Ta<sub>6</sub>O (C2/m)
functional: r²SCAN
mean atomic volume: 16 Å³/atom

Ba<sub>3</sub>ZrS<sub>5</sub> (I4/mcm)
functional: r2SCAN+rVV10
mean atomic volume: 29 Å³/atom

CeTe<sub>2</sub> (Immm)
functional: r2SCAN+rVV10
mean atomic volume: 32 Å³/atom

CsCuS<sub>3</sub> (C2/c)
functional: r2SCAN+rVV10
mean atomic volume: 25 Å³/atom

La3Ni2Rh2Ge4 (Immm)
functional: r²SCAN
mean atomic volume: 20 Å³/atom

Mg<sub>6</sub>Cu<sub>2</sub>In (Immm)
functional: r²SCAN
mean atomic volume: 20 Å³/atom

CeY<sub>2</sub>N<sub>3</sub> (P-3m1)
functional: r²SCAN
mean atomic volume: 15 Å³/atom

C<sub>6</sub>H<sub>6</sub>KNaO<sub>7</sub> (P-1)
functional: r2SCAN+rVV10
mean atomic volume: 10 Å³/atom
lab value: volume 10.74 Å³/atom (diffraction)

SrGaF<sub>5</sub> (I4/m)
functional: r²SCAN
mean atomic volume: 14 Å³/atom

MgCo<sub>2</sub>Ge<sub>2</sub> (I4/mmm)
functional: r²SCAN
mean atomic volume: 15 Å³/atom

VNi<sub>9</sub>Sn<sub>2</sub> (P4/mmm)
functional: r²SCAN
mean atomic volume: 12 Å³/atom

CaPt<sub>4</sub>In<sub>6</sub> (I-42m)
functional: r²SCAN
mean atomic volume: 22 Å³/atom